We ran PBEsol, for the best-conducting or the mean polarisation on Ni2SiP3 (space group P21) (wavelength: 633, thickness: 10) (remark: above a zero of ε1 at 0.91 eV that is too damped to count) and found that its lowest plasmon excitation energy (polarization-averaged or polarized along the best-conducting direction) is 20.95 eV.
When Ba2Mg3SiAs2 (space group P63/mmc) is calculated with an independent-particle absorption spectrum (r2SCAN+rVV10, shifted to HSE06's gap), the theoretical maximum solar cell efficiency for a film 50 nm thick is 10.0 %, the optical anisotropy Δn (589 nm) is 1.106, the n at 589 nm is 3.12 and the theoretical absorption onset relative to the band gap is 0.61 eV.
When HfOsSi (space group P-62m, no. 189) is calculated with rev-vdW-DF2, the mass per unit volume is 14.04 g cm⁻³, the ΔE vs. competing phases is 13 meV per atom and the DOS at EF is 0.44 per eV per atom.
When As5Ge5KP2 (space group C2/m, no. 12) is calculated with r2SCAN+rVV10, the mass per unit volume is 4.46 g cm⁻³, the ΔE vs. competing phases is 12 meV per atom and the cohesive energy is 3.51 eV atom⁻¹.
When AcBa2O6Sb (space group R-3, no. 148) is calculated with HSE06 hybrid DFT, the theoretical Eg (direct) is 5.79 eV.
We ran r2SCAN meta-GGA on BiS3Sb (space group R3m, no. 160) and found that its high-frequency dielectric constant is 12.18, its frequency of the softest optical mode at the Brillouin-zone center is 41 cm⁻¹, its frequency of the highest optical mode at the Γ point (LO–TO splitting included) is 275 cm⁻¹ and its average frequency of the IR-active modes is 63 cm⁻¹.
When δ-CdI2O6 is calculated with G0W0 with spin-orbit coupling, the theoretical energy band gap is 5.3 eV.
We ran r2SCAN meta-GGA on LiMoO6Ta (space group R3, no. 146) and found that its r2SCAN-calculated ε_inf is 5.30.
We ran r2SCAN+rVV10 on AsBr3Ca3 (space group Pm-3m, no. 221) and found that its volume per atom is 29 Å³/atom.
We ran HSE06 hybrid DFT on BaF4GeLa2 (space group R-3m, no. 166) and found that its theoretical Eg (direct) is 1.18 eV.
We ran PET-MAD, anharmonic (SCPH), on a structure that the potential relaxed and DFT didn't on Cu3S4Sb (space group I-42m, no. 121) (temperature: 300) and found that its lowest static phonon frequency in the supercell at room temperature (SCPH, machine-learned potential) is 37 cm⁻¹, its static frequency of the softest cell-doubling mode at room temperature (SCPH, machine-learned potential) is 58 cm⁻¹, its lowest static optical phonon frequency at Γ, if that mode is polar (SCPH, ML potential, 300 K) is 73 cm⁻¹, its anharmonicity measure σ including zero-point motion at room temperature from SCPH with a machine-learned potential is 0.31, its SCPH phonon free energy at room temperature using a machine learning interatomic potential is -18.0 meV per atom and its SCPH stabilisation temperature with a machine-learned force field is 0.0 K.
We ran HSE06 hybrid DFT on Sc2Ge2O7 (space group I-42d) and found that its theoretical Eg (direct) is 5.72 eV.
When Rb2PdI6 (space group I4/mmm) is calculated with r2SCAN+rVV10, the volume per atom is 39 Å³/atom. Experimentally, Rb2PdI6 (Fm-3m) has a volume of 38.87 Å³/atom (diffraction).
We ran r2SCAN meta-GGA on CaO2Tl5 (space group R-3m, no. 166) and found that its mass per unit volume is 9.53 g cm⁻³, its ΔE vs. competing phases is 37 meV per atom, its cohesive energy is 3.30 eV atom⁻¹ and its DOS at EF is 0.28 per eV per atom.
When Ga2GeO5 (space group C2/c, no. 15) is calculated with r2SCAN meta-GGA, the theoretical energy band gap is 3.3 eV.
When cubic Cl3CsHg is calculated with r2SCAN+rVV10, the volume per atom is 29 Å³/atom. In the lab, Cl3CsHg (Pm-3m) shows a volume of 32.20 Å³/atom (diffraction).